Computed values

monoclinic InSb3Te6 [#8], atomically thin sheet, 1L
functional: PBE+D3(BJ)
remark: doubtful
electron affinity: 4.62 eV

orthorhombic ordered Sn0.5Si0.5O2 [#65], (0 1 0) surface plane, slab thickness = 12.9 Å
functional: PBE+D3
electron affinity: 6.20 eV

trigonal ordered GaTe0.5Se0.5 [#164], atomically thin sheet, 3L
functional: PBE+D3(BJ)
remark: doubtful
electron affinity: 4.15 eV

alpha-quartz BeF2 [#152], (0001) surface plane, slab thickness = 10.4 Å
functional: PW91
electron affinity: 2.50 eV

InTe [P63/mmc], sheet, 2 layers
functional: LDA
electron affinity: 4.45 eV

rhombohedral NaBiTe2 [#160], (11-20) surface plane, slab thickness = 7.9 Å
functional: r²SCAN
electron affinity: 3.91 eV

rhombohedral MnBi2Te4 [#166], atomically thin sheet, 2L
functional: revTPSS
electron affinity: 4.02 eV

β-InSe [#194], atomically thin sheet, 2L
functional: LDA
electron affinity: 4.99 eV
measured: InSe (layered, R3m): electron affinity 4.45 eV (few layers)

trigonal ordered In0.5Al0.5Se0.5Te0.5 [#156], atomically thin sheet, 1L
functional: optB88-vdW
remark: doubtful
electron affinity: 4.37 eV

InGaAlAs3, (11-20) film, about 8 Å thick (on the ordered crystal's own axes)
functional: LDA
electron affinity: 4.28 eV

alpha-quartz SiO2, (10-10) surface plane, slab thickness = 10.0 Å
functional: r²SCAN
electron affinity: 3.86 eV
measured: SiO2 (amorphous): electron affinity 0.9 eV (298 K)

monoclinic CaMg2I6 [#12], atomically thin sheet, 2L
functional: HSE03
electron affinity: 2.53 eV